r2SCAN run on Al4Ir2Ba (I4/mcm, #140), spin-restricted finished: atomic volume = 18.2 Å^3/atom
HSE06+D3 run on Ga2MgSe4 (I-42m, #121) finished: atomic volume = 24.0 Å^3/atom
r2SCAN run on ZnRhHo (Pnma, #62) finished: atomic volume = 18.3 Å^3/atom
r2SCAN+rVV10 run on tetragonal InTlTe2 (I4/mcm, #140) finished: atomic volume = 33.0 Å^3/atom; vs observed: volume 32.38 Å³/atom (diffraction)
r2SCAN run on TiGeO4 (P21/c, #14) finished: atomic volume = 9.9 Å^3/atom
PBE run on Cu4CsSe3 (P4/mmm, #123) finished: atomic volume = 21.7 Å^3/atom
r2SCAN run on Pt8Ti (I4/mmm, #139) finished: atomic volume = 15.2 Å^3/atom; vs observed: volume 14.96 Å³/atom (diffraction)
r2SCAN run on Ru2AlGe2 (P4/mmm) finished: atomic volume = 14.8 Å^3/atom